DFT results

[PBEsol] γ2′-AuCd (remark: doubtful): b-axis lattice constant = 3.071 angstrom, lattice parameter c = 4.983 angstrom [experiment: a = 4.764, b = 3.154, c = 4.864 Å (diffraction, on the paper's own axes)]
[PET-MAD-S 1.6 (machine-learned potential)] ordered In₀.₅Ga₀.₅F₃ (#148): stiffness matrix element C44 = 53.03 GPa, isotropic Poisson ratio (VRH) = 0.122, longitudinal sound velocity vl (polycrystalline) = 4.034 km s⁻¹, polycrystalline shear wave velocity = 2.646 km s⁻¹, elastic Debye temperature θD = 368.2 K
[PBEsol] AuGaTi (#216): CBM effective mass = 0.69 m_e
[PBEsol] AlInO₆W (#149), +2% biaxial strain in the (10-10) plane, other dimensions held: E(ε) − E(0) = 13.18 meV atom⁻¹, average of the two in-plane principal stresses (tension taken as positive) = 9.594 GPa
[PET-OMat-S (machine-learned potential)] Cu₉LiPd₂ (#164) (remark: without LO-TO splitting): maximum zone-center phonon frequency (no LO-TO splitting) = 399 cm^-1
[r2SCAN] Y2CdCu (P4/mmm): crystallographic density Dx = 6.223 g/cc, average nearest-neighbor distance = 3.130 angstrom, cell length a = 5.104 angstrom, lattice parameter c = 3.624 angstrom, mean Cd-site bond distance (CN = 8) = 3.130 angstrom
[r2SCAN] NiPtGe (F-43m): formation energy per atom = -0.31 eV/atom
[HSE06] C₃GeSi₅Sn₃ (#8) (remark: doubtful: the gap is so narrow that the bands may be inverted): reciprocal of the direction-averaged inverse hole effective mass = 0.196 m_e